DFT results

| Crystal | Symmetry | Case | Method | Remark | Result | expt. |
|---|---|---|---|---|---|---|
| CrPS4 | C2/m | -2.25% biaxial strain in the (001) plane, other dimensions held | DFT-LDA | - | largest spin moment on one atom 2.978 μB; energy relative to the unstrained cell 9.605 meV/atom; mean in-plane stress, positive in tension -3.850 GPa | unstrained CrPS4 (C2/m): ordered moment = 2.8 μB (for Cr, 3 K, neutron powder diffraction) |
| Ti8Co7Al15 | Imm2 | - | DFT (PBE) | - | largest spin moment on one atom 0.000 μB | - |
| TiVO3 | R3c | - | DFT (PBEsol) | - | largest spin moment on one atom 1.019 μB | - |
| NaLaMnO4 | P4/nmm | - | r2SCAN meta-GGA | - | largest spin moment on one atom 2.730 μB | - |
| InCrO3 | Pna21 | - | DFT-LDA | - | largest spin moment on one atom 2.382 μB | InCrO3 (Pnma): ordered moment = 2.5 μB (for Cr, at 1.5 K, by neutron diffraction, on a polycrystal) |
| ordered Na0.5Li0.5NiO2 | C2/m | - | DFT (PBE) | - | largest spin moment on one atom 0.717 μB | - |
| CrFe3V4O16 | C2 | - | r2SCAN meta-GGA | - | largest spin moment on one atom 4.110 μB | - |
| Ag3MnF6 | R-3 | - | r2SCAN meta-GGA | - | largest spin moment on one atom 4.050 μB | - |
| MnI2 | C2/m | +1.6% uniaxial strain along [010], other dimensions held | SCAN | - | largest spin moment on one atom 4.459 μB | unstrained MnI2 (trigonal, P-3m1): ordered moment = 4.6 μB (for Mn, 1.3 K) |
| CuZnS2 | P-6m2 | - | HSE06 hybrid DFT | doubtful: a missing or small moment may come from starting with too little spin, or none | largest spin moment on one atom 0.001 μB | - |
| SrRu2Mn2O9 | Cmcm | - | r2SCAN meta-GGA | - | largest spin moment on one atom 4.060 μB | - |
| MnCl2 | C2/m | - | DFT (PBE) | - | largest spin moment on one atom 4.356 μB | - |
| Eu2In2O5 | Pbam | - | PBE+U | - | largest spin moment on one atom 6.670 μB | - |
| CrGeTe3 | - | atomically thin sheet, on the lattice of CrSiTe3 | DFT (PBEsol) | - | largest spin moment on one atom 2.981 μB | - |
| MnS | Cmc21 | +4.5% shear strain between [100] and [010] | DFT (PBEsol) | - | largest spin moment on one atom 3.876 μB; energy relative to the unstrained cell 1.492 meV/atom; shear stress 0.552 GPa | unstrained MnS (α, Fm-3m): ordered moment = 5 μB (for Mn, 4.2 K) |
| Na2LuCoF7 | Imma | - | r2SCAN meta-GGA | - | largest spin moment on one atom 2.750 μB | - |
| BaMnSb2 | I4/mmm | - | DFT (PBEsol) | - | largest spin moment on one atom 4.268 μB | ordered moment = 3.95 μB (for Mn, at 4 K, by neutron diffraction, on a single crystal) |
| ScBi2FeO6 | R3 | +2.25% shear strain between [11-20] and [0001] | PBEsol0 | not the ground state | largest spin moment on one atom 3.972 μB | - |
| Ba2CoB6O12 | R-3 | - | DFT (PBEsol) | - | largest spin moment on one atom 2.535 μB | - |
| LiLaRu2O6 | P4/mmm | at 20 GPa | DFT-LDA | doubtful | largest spin moment on one atom 0.000 μB | - |
| EuMnCoAs2 | I-4m2 | - | DFT (PBEsol) | - | largest spin moment on one atom 6.670 μB | - |
| MnMoN2 | P-6m2 | +2% biaxial strain in the (11-20) plane | HSEsol | - | largest spin moment on one atom 3.804 μB | - |
| Ga2MnGeTe5 | P3m1 | - | HSE03 | - | largest spin moment on one atom 4.209 μB | - |
| BaLaMnO4 | Aem2 | - | PBE+U | - | largest spin moment on one atom 3.980 μB | - |
| KGdSeTe | R3m | - | DFT (PBE) | - | largest spin moment on one atom 6.763 μB | - |
| ordered Ta0.5Nb0.5Co2 | P-3m1 | - | DFT (PBE) | - | largest spin moment on one atom 0.850 μB | - |
| Hf2NbTiO8 | I-42m | - | r2SCAN meta-GGA | - | largest spin moment on one atom 0.786 μB | - |
| LaMn6CoO12 | C2/m | - | r2SCAN meta-GGA | - | largest spin moment on one atom 3.910 μB | - |
| Rb6Fe2O5 | Cm | - | PBE+U | - | largest spin moment on one atom 3.660 μB | - |
| Fe2Pd | P-6m2 | - | DFT (PBEsol) | - | largest spin moment on one atom 2.795 μB | - |
| CsLaFeTaO6 | F-43m | - | DFT (PBEsol) | - | largest spin moment on one atom 3.786 μB | - |
| KNaNiF4 | Fmm2 | -1.5% biaxial strain in the (001) plane, other dimensions held | DFT (PBE) | - | largest spin moment on one atom 1.574 μB; energy relative to the unstrained cell 3.517 meV/atom; mean in-plane stress, positive in tension -2.114 GPa | - |